First-principles data

ZrTaC2 in R-3m
functional: r2SCAN meta-GGA
ρ: 10.26 g cm⁻³
formation energy with respect to competing phases: -19 meV/atom
cohesive energy (E$_{coh}$): 8.09 eV/atom
D(E$_{F}$): 0.27 per eV per atom

monoclinic FeMnB$_{2}$ in P2$_{1}$/m
functional: r2SCAN meta-GGA
ρ: 6.67 g cm⁻³
formation energy with respect to competing phases: 23 meV/atom
cohesive energy (E$_{coh}$): 5.43 eV/atom
D(E$_{F}$): 0.41 per eV per atom

triclinic calcium pyroniobate (Ca$_{2}$Nb$_{2}$O$_{7}$) in P$\bar{1}$
functional: r2SCAN meta-GGA
E$_{form}$: -3.14 eV/atom
expt.: Ca2Nb2O7 (P21): formation enthalpy -3346 kJ/mol (298.15 K)

inverse trirutile Cr2WO6 in P42/mnm
functional: r2SCAN+U, with HSE06's ε∞
maximum zone-center phonon frequency with LO-TO splitting: 861 cm-1
largest principal refractive index: 2.47

rhombohedral Zn$_{4}$TeSe$_{3}$ in R3m
functional: MPB, on r2SCAN+rVV10 with the gap of HSE06
remark: the shortest wavelength that was tried
minimum wavelength for anomalous GVD in a waveguide: 906 nm

monoclinic Na$_{2}$MnS$_{2}$O$_{8}$ in C2/c
functional: r2SCAN+U
E$_{form}$: -1.96 eV/atom
expt.: Na2MnS2O8 (phase not stated): formation enthalpy -585.5 kcal/mol (298 K)

NbNiP2 in Pnma
functional: r2SCAN meta-GGA
width of the hyperbolic energy window: 0.00 eV
CIELAB chroma C*$_{ab}$: 3
lightness in CIE L*a*b* colour space: 74.5
a* value: 0.00
b* (yellowness/blueness): 3
smallest principal plasma frequency ħω_p: 2.45 eV

monoclinic PdPt$_{2}$Si in C2/m, spin-orbit: if heavy
functional: Ziman's formula (on r2SCAN's electron-phonon coupling, with PBEsol's spin-orbit correction)
phonon-limited TCR at 300 K: 0.353 % per K

FeB-type titanium monoboride
functional: r2SCAN meta-GGA
ρ$_{ph}$(300 K) along the best-conducting direction (r2SCAN, SOC-corrected where applicable): 9.67 micro-ohm cm

rhombohedral Al$_{4}$Ir$_{2}$Mn in R$\bar{3}$m
functional: r2SCAN meta-GGA
volume: 14.9 Å³/atom

hexagonal WZnN$_{2}$ in P6$_{3}$/mmc
functional: r2SCAN meta-GGA
phononic thermal conductivity κ$_{ph}$ parallel to the crystallographic a axis at 300 K from the BTE at the r2SCAN level: 22.28 W m-1 K-1
b-axis lattice thermal conductivity at 300 K from the Boltzmann transport equation with r2SCAN: 22.28 W m-1 K-1
c-axis lattice thermal conductivity at 300 K from the Boltzmann transport equation with r2SCAN: 6.91 W m-1 K-1
phonon mean free path at which the normalized cumulative κ$_{L}$ reaches 0.5 (BTE with r2SCAN, T = 300 K): 20.3 nm
lattice contribution to the thermal conductivity at 300 K (directional average, single isotope per element, r2SCAN + BTE): 18.24 W m-1 K-1
four-phonon (4ph) share of scattering among the phonons responsible for heat transport at 300 K from the Peierls–Boltzmann equation in r2SCAN: 20.3 %

tetragonal IrNiScSi$_{3}$ in I4/mmm, (116)-oriented surface, non-spin-polarized
functional: r2SCAN meta-GGA
work function φ: 4.46 eV